VZrRuN3 (P-6)
functional: PET-OMat-S (machine-learned potential)
elastic constant C44: 74.86 GPa

HgCdSeTe (R3m)
functional: PBE+D3(BJ)
remark: doubtful
elastic constant C44: 10.16 GPa
Poisson's ratio (Hill average): 0.380
longitudinal speed of sound in a polycrystal: 2.957 km/s
transverse speed of sound in a polycrystal: 1.300 km/s
elastic Debye temperature: 137.2 K

Mn (Fm-3m)
functional: LDA
elastic constant C44: 197.3 GPa
Poisson's ratio (Hill average): 0.306
longitudinal speed of sound in a polycrystal: 7.646 km/s
transverse speed of sound in a polycrystal: 4.039 km/s
elastic Debye temperature: 621.9 K
expt.: Mn (A12, I-43m): Poisson's ratio 0.236, transverse speed of sound 3280 m/s; Mn (I-43m): longitudinal speed of sound 5.56 km/s (298 K), Debye temperature 410 K (compiled low-temperature limit)

InAg7O4 (R-3m)
functional: MACE-MPA-0 (machine-learned potential)
remark: doubtful: it relaxed to a cell whose proportions differ from the given one's by over 8%
elastic constant C44: 1.40 GPa
Poisson's ratio (Hill average): 0.487
longitudinal speed of sound in a polycrystal: 2.396 km/s
transverse speed of sound in a polycrystal: 0.383 km/s
elastic Debye temperature: 48.83 K